With evGW0@r²SCAN, we obtain for tetradymite-type Sb2SeTe2 (strained +6.75% in shear between [1-100] and [0001]) a calculated direct band gap of 0.291 eV. Experimentally, unstrained Sb2SeTe2 (R-3m) has a band gap of 0.34 eV (296 K, optical transmission).

With DD-r²SCANH, we obtain for wurtzite zinc(II) oxide ((10-10)-plane biaxial strain: -0.75%) a calculated direct band gap of 3.351 eV. When unstrained ZnO (wurtzite, P63mc) is measured, the band gap is 3.37 eV (bulk).

Calculations on hexagonal magnesium boron nitride with RS-DDH yield a calculated direct band gap of 3.239 eV.

With M06-SX, we obtain for BeCu2Br4 (I-42m) a calculated direct band gap of 3.975 eV.

Calculations on hexagonal tungsten disilicide (P6222) with M06-HF yield a calculated direct band gap of 5.852 eV.

With rSCAN, we obtain for YWN3 (R3c) (at 2.5 GPa) a calculated direct band gap of 1.729 eV.

With HSE06+D3, we obtain for nitrogen (P63/mmc) (at 1.5 GPa) a calculated direct band gap of 8.853 eV. Experiment gives N2 (Pa-3) an optical gap of 8.5 eV (film, 6 K, VUV absorption).

With r²SCAN, we obtain for CdCu2GeTeSe3 (Cm) (remark: doubtful: the gap is so narrow that the bands may be crossed or inverted) a calculated direct band gap of 0.116 eV.

Calculations on Al5P2AsSb2 (R3m) ((0001)-plane biaxial strain: -1%) with HISS+SOC yield a calculated direct band gap of 1.384 eV, an energy relative to the unstrained structure of 2.502 meV per atom and an avg. in-plane stress (+ = tension) of -1.694 GPa.

With evGW0@r²SCAN, we obtain for Sr2Sc2O5 (C2/m) (at 2.5 GPa) a calculated direct band gap of 5.712 eV.

Calculations on Ba2SrMg2As4 (C2/m) with HSE06 yield a calculated direct band gap of 0.596 eV.

With DD-RSH-CAM, we obtain for LiYSeTe (R3m) a calculated direct band gap of 3.099 eV.

With B1WC, we obtain for chalcopyrite silver gallium telluride a calculated direct band gap of 1.236 eV. Experiment gives it a band gap of 1.32 eV (chalcopyrite, 300 K).

Calculations on wurtzite indium(III) nitride (P63mc) with r²SCAN+D3(BJ) (remark: doubtful: the gap is so narrow that the bands may be crossed or inverted) yield a calculated direct band gap of 0.101 eV. When it is measured, the band gap is 0.7 eV (300 K, direct).

Calculations on yttrium oxychloride (R-3m) with HSE06+D3 yield a calculated direct band gap of 6.305 eV.

Calculations on InB3As2Sb2 (P-4m2) with HSE06 yield a calculated direct band gap of 0.564 eV, a GH of 69.97 GPa, a Hill Young's modulus EH of 169.1 GPa, a second-order elastic constant C11 of 200.8 GPa, a second-order elastic constant C12 of 23.50 GPa and a second-order elastic constant C13 of 58.82 GPa.

Calculations on MgCd3S4 (R3m) with DD-RSH-CAM yield a calculated direct band gap of 3.068 eV.

With GW (G0W0 from HSE06), we obtain for CaCu2SiO4 (I-42m) (remark: doubtful: differences from other cells or methods may come from unequal k-meshes, smearings or other settings) a calculated direct band gap of 2.750 eV.

Calculations on SiGeO4 (P1) ((100)-plane biaxial strain: +0.5%) with mTASK yield a calculated direct band gap of 6.971 eV.

With r²SCAN+rVV10, we obtain for W2SeS2Te (Cm) (-1% uniaxial strain parallel to [001]) a calculated direct band gap of 0.799 eV.

Calculations on AgMgAsS4 (I-4) with BEEF-vdW yield a calculated direct band gap of 1.810 eV.

With HSE06, we obtain for InAl3P2Sb2 (R3m) ((0001)-plane biaxial strain: +1%) a calculated direct band gap of 1.130 eV, an energy relative to the unstrained structure of 2.251 meV per atom and an avg. in-plane stress (+ = tension) of 1.366 GPa.

Calculations on alpha-platinum(IV) oxide (P63mc) ((0001)-plane biaxial strain: +1%) with r²SCAN+D3(BJ) yield a calculated direct band gap of 2.218 eV.

With revM06, we obtain for InGa2AlP4 (P-4m2) ((001)-plane biaxial strain: +1%) a calculated direct band gap of 3.310 eV.